{"formula": "tetragonal TaTcO4", "sg": "I41md", "xc": "r2SCAN", "computed band gap [eV]": 0.88}
{"formula": "KSr5Ti4V2N12", "sg": "P4mm", "xc": "r2SCAN", "shear modulus [GPa]": 56, "Young's modulus [GPa]": 146}
{"formula": "Ca2SnI3", "sg": "P-3m1", "xc": "r²SCAN+rVV10", "energy to give off solid I [eV per I atom]": 2.05, "mass that the first step gives off as I [%]": 21.9}
{"formula": "P4S10", "sg": "R3c", "xc": "r²SCAN+rVV10", "net magnetic moment [μB per atom]": 0.00}
{"formula": "orthorhombic CoGaB", "sg": "Pmma", "xc": "r2SCAN", "net magnetic moment [μB per atom]": 0.00}
{"formula": "orthorhombic HfTeSe4", "sg": "Cmc21", "xc": "r²SCAN+rVV10", "density [g/cm³]": 6.21, "cohesive energy [eV/atom]": 4.09}
{"formula": "Bi3OS2I3", "sg": "P31m", "xc": "r²SCAN+rVV10", "formation energy [eV per atom]": -0.54}
{"formula": "MgB7", "sg": "Amm2", "xc": "r2SCAN", "density [g/cm³]": 2.52, "energy above competing phases [meV/atom]": 124, "cohesive energy [eV/atom]": 5.67, "expt.": "MgB7 (MgAlB14 type, Imma): density = 2.59 g/cm³ (powder)"}
{"formula": "tetragonal CaTiN2", "sg": "P4/nmm", "xc": "r2SCAN", "volume [Å³ per atom]": 13.4, "expt.": "CaTiN2 (Pmmn): volume = 13.41 Å³/atom (293 K, diffraction)"}
{"formula": "monoclinic YRuO4", "sg": "P21/c", "xc": "HSE06", "largest atomic moment [μB]": 1.49, "magnetisation [T]": 0.00, "lead of parallel spins over the best other order [meV per magnetic atom]": -92}
{"formula": "tetragonal Fe9ZnAl17", "sg": "I4mm", "xc": "r2SCAN", "density [g/cm³]": 4.98, "energy above competing phases [meV/atom]": 28, "cohesive energy [eV/atom]": 4.09, "states at Fermi level [per eV per atom]": 0.25}
{"formula": "monoclinic Cu2Hf2O5", "sg": "P21/c", "xc": "r2SCAN", "formation energy [eV per atom]": -2.64}
{"formula": "tetragonal LaGa2Al2", "sg": "I4/mmm", "xc": "r2SCAN", "bulk modulus [GPa]": 78}
{"formula": "orthorhombic MnGeTe2", "sg": "Pmn21", "xc": "HSE06", "computed band gap [eV]": 0.77}
{"formula": "SnGe", "sg": "P21/m", "case": "(212) surface", "xc": "r2SCAN", "surface energy [J/m²]": 0.83}
{"formula": "orthorhombic BaPbCr2O5", "sg": "Pca21", "xc": "r²SCAN+U", "computed band gap [eV]": 2.09}